DFT results

Cs3Sb2Br9 (P-3m1, no. 164), lattice parameters and atomic positions from r2SCAN+rVV10 | LC-ωPBE | calculated band gap 6.43 eV; vs measured: optical gap = 2.3 eV (trigonal)
CsSc(SeO3)2 (Pnma) | rev-vdW-DF2 | energy of formation -1.86 eV/atom
cubic perovskite SrGeO3 | B3LYP | calculated band gap 1.84 eV; vs measured: band gap = 2.7 eV (cubic perovskite)
tetragonal LaOCl | LAK | energy of formation -3.56 eV/atom; vs measured: formation enthalpy = -1018.8 kJ/mol (tetragonal, 298 K)
Ba2BiInS5 (Cmc21, no. 36), lattice parameters and atomic positions from r2SCAN+rVV10 | DD-r²SCANH with spin-orbit coupling | calculated least direct gap 2.87 eV
orthorhombic I (Cmce, no. 64) | LDA | electronic permittivity 20.2
NaI (Fm-3m) | HSE | isotropic shear modulus 8.92 GPa | isotropic Young's modulus 22.5 GPa | isotropic Poisson's ratio 0.261 | elastic constant C11 31.0 GPa | elastic constant C12 8.0 GPa | elastic constant C13 8.0 GPa; vs measured: shear modulus = 8.4 GPa, Young's modulus = 22 GPa, Poisson's ratio = 0.28 (single crystal, 300 K, isotropic average of handbook single-crystal elastic constants), C11 = 30.07 GPa (300 K), C12 = 9.12 GPa (single crystal, 300 K)
Zn2GeO4 (R-3), on the r2SCAN structure | CAM-B3LYP | calculated band gap 7.19 eV; vs measured: band gap = 4.6 eV (willemite)
La4Cu6MnS10 (P-1, no. 2) | BLYP | energy of formation -1.23 eV/atom
double perovskite Sr2YNbO6 | HSE06+D3 (remark: of the electrons alone, at long wavelengths) | refractive index 2.00 | birefringence 0.0100
Ba3Dy2P4S16 (Pbcn) | HSE06+D3 (remark: 4f levels left out) | calculated least direct gap 3.37 eV
Bi2Mo2O9 (P21/c, no. 14) | RPBE (remark: of the electrons alone, at long wavelengths) | refractive index 2.17 | birefringence 0.0283
portlandite Ca(OH)2 | GGA-PBE | lattice constant a 3.623 Å | lattice constant c 5.004 Å; vs measured: a = 3.593 Å (portlandite, cadmium iodide type)
NaClO3 (P213, no. 198) | PBE+D3 | elastic constant C33 54.9 GPa | elastic constant C44 12.3 GPa | elastic constant C66 12.3 GPa; vs measured: C44 = 13.2 GPa (77 K, ultrasonic pulse superposition)
double perovskite Cs2NaFeCl6 (Fm-3m) | B3LYP | lattice constant a 10.600 Å; vs measured: a = 10.333 Å (X-ray powder diffraction)
NdVO4 (I41/amd, no. 141) | RPBE | volume 15.3 Å³/atom; vs measured: volume = 14.39 Å³/atom (diffraction)